First-principles data

BaCoO2 (space group Cmme), -0.75% biaxial strain in the (010) plane
functional: SevenNet-0 (machine-learned potential)
cell volume per atom: 15.5 Å³ per atom
experiment: unstrained BaCoO2 (P3121): volume = 16.62 Å³/atom (diffraction)

HgPb4Se5 (space group R-3m)
functional: HSE06 hybrid DFT
formation energy from the elements: -0.50 eV per atom